Computed values

Task: estimate the PBE+D3(BJ) result for Pt3SSe5 (R3) (+1.5% biaxial strain in the (0001) plane).
Answer: volume 20 Å³ per atom

Measurements on AlLaO3 (Pm-3m) find a volume of 11.08 Å³/atom (diffraction).
Task: estimate the PBE+D3 result for cubic AlLaO₃ (#221).
Answer: volume 11 Å³ per atom

Task: estimate the SevenNet-0 (machine-learned potential) result for orthorhombic TiZr₂Sn₃O₉ (#38).
Answer: volume 14 Å³ per atom

Task: estimate the DFT-PBEsol result for monoclinic Sn₂Ag₃Au₃ (#6).
Answer: volume 19 Å³ per atom

Experimentally, NbO2 (I41/a) at ambient pressure has a volume of 11.69 Å³/atom (diffraction).
Q: What does DFT-PBEsol give for cubic NbO₂ (#225) (external pressure of 6 GPa)?
A: The volume is 10 Å³ per atom.

Q: What does DFT-PBE give for S2MoO9 (P4/mmm)?
A: The volume is 12 Å³ per atom.

Task: estimate the MACE-MPA-0+D3(BJ) (machine-learned potential) result for monoclinic AlInO₃ (#12) (under uniaxial strain of +1.5% in the [001] direction).
Answer: volume 12 Å³ per atom

Q: What does PET-OMat-S (machine-learned potential) give for AgCo (R-3m)?
A: The volume is 15 Å³ per atom.

Q: What does SCAN give for orthorhombic MoZrSi₂ (#25)?
A: The volume is 16 Å³ per atom.

Q: What does DFT-PBE give for tetragonal GeZr₂O₆ (#139)?
A: The volume is 11 Å³ per atom.

Q: What does DFT-PBE give for HfWCrC3 (P3m1)?
A: The volume is 11 Å³ per atom.

Q: What does DFT-PBE give for orthorhombic Sn₂SSe (#25)?
A: The volume is 27 Å³ per atom.

Task: estimate the DFT-PBE result for tetragonal TaBiCa₂O₆ (#123).
Answer: volume 15 Å³ per atom

Q: What does r²SCAN+D4 give for K5RbS6 (Amm2) (-4.5% biaxial strain in the (100) plane)?
A: The volume is 30 Å³ per atom.

Task: estimate the PBEsol+D3 result for KRbAu2 (Fm-3m) (-1.6% biaxial strain in the (001) plane).
Answer: volume 28 Å³ per atom

Q: What does DFT-PBE give for CaTl2Si2 (P4mm) (-0.5% biaxial strain in the (110) plane)?
A: The volume is 30 Å³ per atom.

Q: What does MACE-MPA-0 (machine-learned potential) give for Mg2WGeO6 (R3)?
A: The volume is 12 Å³ per atom.

When unstrained BAs (F-43m) is measured, the volume is 13.63 Å³/atom (diffraction).
Task: estimate the DFT-PBEsol result for wurtzite BAs (#186) (biaxial ε_∥ = -1.2%, (0001) plane).
Answer: volume 13 Å³ per atom

Task: estimate the MACE-MPA-0 (machine-learned potential) result for half-Heusler PdScSb.
Answer: volume 22 Å³ per atom

Task: estimate the PET-OMAD-S+D3(BJ) (machine-learned potential) result for trigonal Ga₃In₅Se₈ (#156).
Answer: volume 26 Å³ per atom

Task: estimate the DFT-PBEsol result for CePdAs (P63/mmc).
Answer: volume 21 Å³ per atom

Task: estimate the DFT-PBE result for orthorhombic TiHfGe₂ (#38).
Answer: volume 18 Å³ per atom

Task: estimate the DFT (r2SCAN) result for hexagonal Pb₃C₂Ge (#186).
Answer: volume 23 Å³ per atom

Task: estimate the DFT (r2SCAN) result for CaIrS2O (Cmcm) (at 7.5 GPa).
Answer: volume 15 Å³ per atom